DFT results

NaHSe [Ama2] | N12 | computed bandgap: 2.29 eV
K3Na2AuO2Te [P-4m2], -2% biaxial strain in the (001) plane | RS-DDH+SOC | computed bandgap: 3.43 eV
MgGa2SiAs4 [Fmm2] | GW (G0W0 from r2SCAN) | computed bandgap: 1.72 eV
Ag2HgSiS3Se [Cm] | M11 | computed bandgap: 5.85 eV
FeAlSi2 [Cmcm] | vdW-DF-cx | computed bandgap: 0.00 eV
V4SeS3Te4 [Cm] | HSE06+D3(BJ) | computed bandgap: 0.00 eV
SrPd2Pb2 [P4/nmm] | HISS | computed bandgap: 0.00 eV
ZrPt6Cu [P4/mmm] | optPBE-vdW | computed bandgap: 0.00 eV
ordered HgSe0.8Te0.2 [R3m], -3% biaxial strain in the (0001) plane | r2SCANh | computed bandgap: 0.00 eV
C4O2S4 [P21/c], at 0.5 GPa | HSE06+D3 | computed bandgap: 3.53 eV
Cs2WO3 [P-62c] | HSEsol | computed bandgap: 3.38 eV
Heusler Co2MnGa [Fm-3m], +3.6% biaxial strain in the (001) plane, other dimensions held | WC | computed bandgap: 0.00 eV [lab value: unstrained Co2MnGa (L2_1 full Heusler, Fm-3m): band gap 0 eV (metallic, no gap)]
Y3BiO7 [Cmcm] | HSE06 | computed bandgap: 2.80 eV
HfIrSb [P42/mmc] | HSE12s | computed bandgap: 0.00 eV
Ti6ZnSn [P4/mmm], -0.75% biaxial strain in the (001) plane | SOGGA | computed bandgap: 0.00 eV
Sc4Sb2Se9 [Cm] | MS-PBEl | computed bandgap: 0.95 eV
tetragonal W5Si3, at 3 GPa | optB86b-vdW | computed bandgap: 0.00 eV [lab value: W5Si3 (I4/mcm) at ambient pressure: band gap 0 eV (a metal, no gap)]
LaZrPt2Ge2 [P-3m1], on the lattice of LaZrNi2Ge2 | vdW-DF2 | computed bandgap: 0.00 eV
CsCl-type RuAl, +1.6% biaxial strain in the (110) plane | HISS+SOC | computed bandgap: 0.00 eV [lab value: unstrained RuAl (Pm-3m): band gap 0 eV (metallic, no gap)]
Sr4ZnCdSn4O2S12 [P-4] | HSE06 | computed bandgap: 3.16 eV
InGa2Al3As6 [P3m1], -1.6% uniaxial strain along [11-20] | AK13 | computed bandgap: 1.41 eV
IrNiAg3Pt2 [Cm] | r2SCAN | computed bandgap: 0.00 eV
TcF6 [R-3] | HSE06+D3(BJ) (remark: doubtful: a missing or small moment may come from starting with too little spin, or none) | computed bandgap: 0.00 eV
Sr4MgTe5 [I4/mmm] | HSE06 | computed bandgap: 2.23 eV